First-principles data

CsTlF₂ (P2₁/m)
functional: a fit to the RPA's screening (on r2SCAN's bands)
screening parameter: 1.25 Å⁻¹

Pt2TeSeS2 (Pmc21)
functional: r2SCAN+D4
magnetization M: 0.00 μB/atom

Ru: the Ru(0001) surface with 1 N, 1 O, 1 Ru and 1 H added, structure 911a2d
functional: PBEsol
energy relative to the starting structure: -1.56 eV

LaIrGa (Pnma), (101) face
functional: learned potential, on a structure that it relaxed and DFT didn't
adsorption energy of atomic carbon with the structure optimized and evaluated by a machine-learning potential: 2.12 eV
adsorption energy of atomic oxygen with the structure optimized and evaluated by a machine-learning potential: -1.83 eV
adsorption energy of C relative to that of O from a machine-learned potential (structures relaxed with the same potential): 3.95 eV

Ca₃Be₄Zn₂As₆ (C2/c)
functional: HSE06
calculated band gap: 1.24 eV

B19 VPt (Pmma), no spin
functional: r2SCAN+rVV10
density: 14.71 g/cm3
cohesive energy: 6.13 eV atom⁻¹
total density of states (TDOS) at EF: 0.91 per eV per atom

K7LiSc8Cl16F16 (Fmm2)
functional: HSE06
calculated band gap: 6.03 eV

NaAcS₂ (I4₁/amd)
functional: PBEsol
calculated band gap: 2.59 eV

CaP₃O₈F (P2₁)
functional: a calculation of Ce³⁺'s light (PBEsol ΔSCF and a learned potential's force constants)
width of each of the two Ce³⁺ emission bands at 300 K: 152 meV

LaY₃ (Pm3̄m), (111) face
functional: PBE
electron work function: 3.20 eV

BaAcPd₂P₂ (P2₁)
functional: r²SCAN
mean atomic volume: 23.6 Å³/atom

La2PdAg (Amm2)
functional: PBEsol
mean atomic volume: 26.0 Å³/atom

GaAl (P3m1)
functional: r²SCAN
mean atomic volume: 16.8 Å³/atom

Ba₂PdAu (Fm3̄m), (331) face
functional: r²SCAN
surface energy σ: 0.52 J/m^2

GaIn₃Sb₄ subjected to a strain of −0.5%
functional: HSE with spin-orbit coupling, exact exchange interpolated by composition
lowest indirect valley (X or L) energy above the direct valley: 0.248 eV

CdCl₂ (Pnnm), (110) face, against: Si
functional: r2SCAN+rVV10
ionization potential (same functional as the slab calculation): 8.40 eV
electron affinity calculated with the slab's functional: 5.05 eV